* elpasolite Cs2NaLuBr6 (space group Fm-3m): PET-MAD-S 1.6+D3(BJ) (machine-learned potential) E_f -2.3 eV per atom
* Mg2Cd3S5 (space group R-3m): TASK calculated smallest direct gap 2.675 eV
* La4Lu3ScO12 (space group P-1): GGA-PBEsol volume 14 Å^3/atom
* Hf2ZrPb3 (space group Cmmm): OFR2 density of states N(E) averaged over approximately E_F ± 0.2 eV 0.388 states/eV per atom
* MgCd2Zn5S8 (space group P3m1): HSE calculated smallest direct gap 2.812 eV
* PdAu2In (space group P4/mmm): HSE calculated electronic band gap 0.0 eV
* fct CoPt, +1.2% strain applied along the [110] axis: HSE density of states N(E) averaged over approximately E_F ± 0.2 eV 0.390 states/eV per atom, spin polarization near E_F -44.70 %, highest spin moment of any atom 2.363 Bohr magnetons; vs measured: CoPt (P4/mmm): ordered moment 1.7 μB (for Co, on a powder)
* ScAl2N3 (scandium aluminum nitride) (space group I-4m2, #119), -2.25% strain applied along the [100] axis: r²SCAN lowest zone-center optical phonon frequency (negative if imaginary) 204.2 1/cm, lattice thermal conductivity at 300 K, averaged over x, y and z 98.98 W/(m K), in-plane (⊥ c) lattice thermal conductivity at 300 K 123.9 W/(m K), lattice thermal conductivity (κ_xx + κ_yy + κ_zz)/3 at 300 K with one isotope per element 99.06 W/(m K)
* NbCoSi2 (space group P4/nmm): PBEsol+DMFT largest lasting magnetic moment of any d shell in the paramagnetic regime 0.110 Bohr magnetons, largest instantaneous d-electron local moment 1.720 Bohr magnetons, quasiparticle mass enhancement 1.220
* YIn4As5 (yttrium indium arsenide) (space group I-4m2, #119): PET-OMat-S (machine-learned potential) (remark: without LO-TO splitting) highest phonon wavenumber at q = 0 (without LO–TO splitting) 226 1/cm
* Zr-Au compound Zr3Au (space group Pm-3n, #223), constrained to the Ti3Au lattice: WC calculated electronic band gap 0.0 eV
* BeHgS2 (beryllium mercury sulfide) (space group Cm, #8), +0.75% equibiaxial strain in (001): r²SCAN largest Hg–ligand distance in the first coordination shell 2.574 Å, strain along the (001) plane normal -0.645 %
* Rh3Zn2Sb (rhodium zinc antimonide) (space group P-3m1, #164), +1% strain applied along the [11-20] axis: PET-OMat-S (machine-learned potential) (remark: without LO-TO splitting) highest phonon wavenumber at q = 0 (without LO–TO splitting) 193 1/cm
* W-Zn-Ag compound WZn2Ag (space group P4/mmm, #123): GGA-PBEsol (remark: without LO-TO splitting) highest phonon wavenumber at q = 0 (without LO–TO splitting) 214 1/cm
* Ag4TiTe4 (silver titanium telluride) (space group I-42m, #121), -3% equibiaxial strain in (110): GGA-PBEsol (remark: doubtful) total (electronic + ionic) dielectric constant 12
* Ag2InGaSe2Te2 (space group C2, #5), +3% equibiaxial strain in (001): r²SCAN strain energy per atom 12.03 meV/atom, direction-averaged in-plane stress σ_ip (positive for tension) 2.162 GPa
* Rb4Br3I (space group Cmmm, #65): r²SCAN E_f -2.0 eV per atom
* Sc-Pd-Cu-Sn compound ScPdCuSn (space group F-43m, #216): GGA-PBEsol (remark: without LO-TO splitting) highest phonon wavenumber at q = 0 (without LO–TO splitting) 220 1/cm
* Si2GeSn (space group R3m, #160): HSE calculated electronic band gap 0.5 eV
* La-Ti-Pt-Zn compound LaTiPt2Zn (space group I-4m2, #119): OFR2 density of states N(E) averaged over approximately E_F ± 0.2 eV 1.081 states/eV per atom
* BaGaAlSe4 (barium gallium aluminum selenide) (space group P4/nbm, #125): optB88-vdW highest Γ-point phonon frequency of the simulation cell 378.2 1/cm
* Y2IrAgC (yttrium iridium silver carbide) (space group P4/mmm, #123): GGA-PBEsol volume 19 Å^3/atom
* TiPSe (space group Immm, #71): HSE density of states N(E) averaged over approximately E_F ± 0.2 eV 0.116 states/eV per atom
* LiTl2GaF6 (lithium thallium gallium fluoride) (space group P-3m1, #164): PET-MAD-S 1.6 (machine-learned potential) (remark: without LO-TO splitting) highest phonon wavenumber at q = 0 (without LO–TO splitting) 577 1/cm
* Mn6SSe2Te3 (space group Pm, #6), constrained to the Mg6SSe2Te3 lattice: HISS total magnetic moment per atom 2.5 μB per atom
* NaScTe2 (sodium scandium telluride) (space group P63/mmc, #194): HSEsol calculated smallest direct gap 2.041 eV
* GeSi7 (space group Pmm2, #25), +3% strain applied along the [001] axis: LDA calculated electronic band gap 0.3 eV
* Ti-Pd compound TiPd7 (space group I4/mmm, #139), +1.2% equibiaxial strain in (100): GFN1-xTB (tight binding) strain energy per atom 1.796 meV/atom, direction-averaged in-plane stress σ_ip (positive for tension) 1.546 GPa
* ScGaAl2N4 (scandium gallium aluminum nitride) (space group Pmm2, #25), +1% equibiaxial strain in (001): GGA-PBEsol calculated smallest direct gap 2.657 eV
* Sr-Y-Al compound SrYAl4 (space group F-43m, #216): r2SCAN+SOC E_f -0.4 eV per atom
* Ag4OBrI (space group I4mm, #107): HSE calculated smallest direct gap 2.562 eV
* Li2BeSnSe4 (lithium beryllium tin selenide) (space group I-4, #82): PET-OMAD-S (machine-learned potential) isotropic shear modulus μ (Hill approximation) 16.24 GPa, Hill-averaged Young's modulus 42.57 GPa, elastic stiffness c11 52.64 GPa, elastic stiffness c12 24.71 GPa, elastic stiffness c13 32.81 GPa, elastic stiffness c33 51.56 GPa